Simulation summary

| Crystal | Symmetry | System | Functional | Remark | Result | expt. |
|---|---|---|---|---|---|---|
| Au2SiO3 | P21/m | - | GW (G0W0@HSE06) | - | calculated lowest direct bandgap 2.966 eV | - |
| HfTa2Fe3 | P4/mmm | on the lattice of NbTa2Fe3 | DFT-PBEsol | - | electronic density of states near the Fermi level (within about 0.2 eV) 0.740 states/eV per atom; spin polarization around the Fermi energy 66.86 %; Voigt–Reuss–Hill shear modulus 79.77 GPa; polycrystalline Young's modulus (Hill) 215.3 GPa; stiffness matrix element C11 361.6 GPa; stiffness matrix element C12 183.0 GPa | - |
| CdSnO3 | R-3c | -1% biaxial strain in the (0001) plane | DFT (r2SCAN) | - | strain along the (0001) plane normal 1.020 % | - |
| Be2SnGePAs3 | P1 | at 1.5 GPa | hybrid DFT (HSE06) | - | calculated lowest direct bandgap 1.591 eV; hole effective mass m_h* harmonically averaged over directions 0.206 m₀ | - |
| MgHfTiO5 | Cmc21 | +0.8% biaxial strain in the (001) plane | hybrid DFT (HSE06) | - | calculated lowest direct bandgap 4.976 eV | - |
| trigonal Al₃N₂Sc₉ | P3̄m1 | at 16 GPa | TM | doubtful: the average over energy may be far from the value at the Fermi level itself, and can even change the other way | electronic density of states near the Fermi level (within about 0.4 eV) 0.688 states/eV per atom | - |
| tetragonal Al₄MoNi₅ | P4/mmm | +1.5% biaxial strain in the (001) plane, other dimensions held | DFT (r2SCAN) | - | average nearest-neighbor distance 2.502 Å; minimum first-shell distance around Ni 2.475 Å; distance from nickel to the furthest atom in its first coordination sphere 2.978 Å | - |
| B5N3As2 | Cm | +2% biaxial strain in the (001) plane | DFT (r2SCAN) | - | distance from arsenic to the furthest atom in its first coordination sphere 2.056 Å; strain along the (001) plane normal -0.745 % | - |
| triclinic Ag₅Sn₂ | P1̄ | +1.6% biaxial strain in the (010) plane, other dimensions held | DFT (r2SCAN) | - | electronic density of states near the Fermi level (within about 0.2 eV) 0.313 states/eV per atom; strain energy 5.014 meV atom⁻¹; average of the two in-plane principal stresses (tension taken as positive) 2.496 GPa | - |
| monoclinic Fe₅Ni₄Si₃ | C2/m | - | SevenNet-0 (machine-learned potential) | doubtful: it relaxed to a cell whose proportions differ from the given one's by over 8%; without LO-TO splitting | maximum zone-center phonon frequency (no LO-TO splitting) 374 1/cm | - |
| tetragonal LiMgRbTe₂ | I4̄m2 | - | AM05 | - | Voigt–Reuss–Hill shear modulus 9.09 GPa; polycrystalline Young's modulus (Hill) 23.15 GPa; stiffness matrix element C11 42.18 GPa; stiffness matrix element C12 5.31 GPa; stiffness matrix element C13 8.20 GPa | - |
| monoclinic gallium orthotantalate (GaTaO₄) | C2/m | - | B1WC | - | calculated bandgap 5.6 eV | GaTaO4 (P2/c): band gap = 4.61 eV (powder, diffuse reflectance) |